* CeZnCd [#194], fixed CeZnIn cell: GGA-PBEsol avg. NN distance r_NN 2.914 angstrom, average distance from the Cd site to its 3 nearest neighbors 2.751 angstrom
* C18H8N4O2 [C2/m], at 6 GPa: r2SCAN+D4 (remark: doubtful) electron band mass 1.44 m_e
* CSe2 [Pa-3]: r2SCAN+D3(BJ) energy per atom referenced to the P42/mnm structure -15.37 meV per atom
* MgHf2Pt4Zn [R-3m]: r²SCAN enthalpy of formation -1.0 eV/atom
* Ag2PbSnO4 [#187]: HSE06@PBE calculated minimum direct band gap 1.657 eV
* BaCu4Se3 [#63], (100) in-plane biaxial strain of +1.5%: r²SCAN lattice parameter a 4.063 angstrom, b 15.31 angstrom, cell length c 10.50 angstrom, ρ 6.393 g/cm³, avg. NN distance r_NN 2.528 angstrom, distance from copper to the closest atom in its first coordination shell 2.387 angstrom
* BaAlBr6 [#225]: r²SCAN lattice parameter a 11.31 angstrom, ρ 2.951 g/cm³, avg. NN distance r_NN 2.565 angstrom, distance from bromine to the closest atom in its first coordination shell 2.477 angstrom, largest Br–ligand distance in the first coordination shell 2.477 angstrom
* CaPbSn2O6 [#123]: SevenNet-l3i5 (machine-learned potential) lowest Γ-point phonon frequency excluding acoustic modes (imaginary reported as negative) -135.4 1/cm
* IrPd2NiSi4 [#6]: DFT-LDA volume 14 Å3/atom
* Ni3In [Pm-3m], spins ferromagnetic: TM average DOS within approximately ±0.4 eV of the Fermi level 0.896 states/eV per atom, spin polarisation near the Fermi level -38.59 %, largest local magnetic moment (spin contribution) 0.295 Bohr magnetons
* Nb3ZnIn2 [#123], P = 9 GPa: PBEsol+DMFT calculated E_gap 0.0 eV
* FeZn13 [#12], (001) in-plane biaxial strain of +2.4%: r²SCAN volume 14 Å3/atom [observed: unstrained FeZn13 (C2/m): volume 14.66 Å³/atom (293 K, diffraction)]
* Xe [P63/mmc]: r2SCAN+D3(BJ) volume 61 Å3/atom
* 4H-ZnS [#186], (11-20) in-plane biaxial strain of +0.5%: Stillinger-Weber (force field) volume 20 Å3/atom [observed: unstrained ZnS (4-layer polytype, P63mc): volume 19.81 Å³/atom (diffraction)]
* Ni2Ge3Si [Aem2], at 4.5 GPa: DFT-LDA average DOS within approximately ±0.4 eV of the Fermi level 0.342 states/eV per atom
* C4H5N2O3P [#14], P = 1 GPa: M05-2X calculated minimum direct band gap 6.939 eV
* TiCo [#221]: r²SCAN (remark: not the ground state) average DOS within approximately ±0.2 eV of the Fermi level 0.605 states/eV per atom, ⟨v_F⟩ 4.168 10⁵ m/s, spin polarisation near the Fermi level 64.72 %, largest local magnetic moment (spin contribution) 1.364 Bohr magnetons
* Ag4InGa [#63], (100) in-plane biaxial strain of -0.5%: r²SCAN largest Ga–ligand distance in the first coordination shell 2.926 angstrom, strain component in the direction normal to (100) 0.373 %
* Ba2SnAl [#160]: r²SCAN volume 44 Å3/atom
* U2N2Se [#164]: r2SCAN-L net magnetization 0.8 μB per atom
* MnPtGe [#194]: DFT-LDA enthalpy of formation -0.2 eV/atom
* KUF6 [R-3]: PBEsol+SOC largest local magnetic moment (spin contribution) 0.840 Bohr magnetons, max. abs. orbital moment on a single atom 0.967 Bohr magnetons
* Ta2Ru7Co [P3m1]: HSEsol net magnetization 0.2 μB per atom
* SiO2 [#19], (010) in-plane biaxial strain of -1%: r²SCAN lattice parameter a 6.860 angstrom, b 6.983 angstrom, cell length c 7.050 angstrom, ρ 2.363 g/cm³, avg. NN distance r_NN 1.612 angstrom, distance from silicon to the closest atom in its first coordination shell 1.612 angstrom [observed: unstrained SiO2 (amorphous, fused quartz glass): density 2.2 g/cm³ (293 K)]
* Tl2MnSnTe4 [#121], (001) in-plane biaxial strain of -2%: r²SCAN lattice parameter a 8.472 angstrom, cell length c 7.210 angstrom, ρ 7.013 g/cm³, avg. NN distance r_NN 2.986 angstrom, distance from manganese to the closest atom in its first coordination shell 2.782 angstrom, largest Mn–ligand distance in the first coordination shell 2.782 angstrom [observed: unstrained Tl2MnSnTe4 (I-42m): a = 8.45, c = 7.108 Å (175 K, diffraction)]
* NiN4H6O4 [#12], P = 2 GPa: r2SCAN+rVV10 volume 8 Å3/atom
* CsBe4P3 [#123]: MACE-MPA-0 (machine-learned potential) bulk modulus B_0 59 GPa
* HfZrV6Ge4 [#38], fixed HfZrTi6Ge4 cell: GGA-PBEsol average DOS within approximately ±0.4 eV of the Fermi level 0.673 states/eV per atom
* Pb7SnTe8 [#225]: r²SCAN enthalpy of formation -0.5 eV/atom
* Sn4Si3 [#160], (0001) in-plane biaxial strain of -1%: DFT-LDA average DOS within approximately ±0.4 eV of the Fermi level 0.128 states/eV per atom
* Ca2NCl [#166]: AM05 electron band mass 0.60 m_e
* Pt5PbP [P4/mmm], -1.2% biaxial strain in the (110) plane: SG4 volume 16 Å3/atom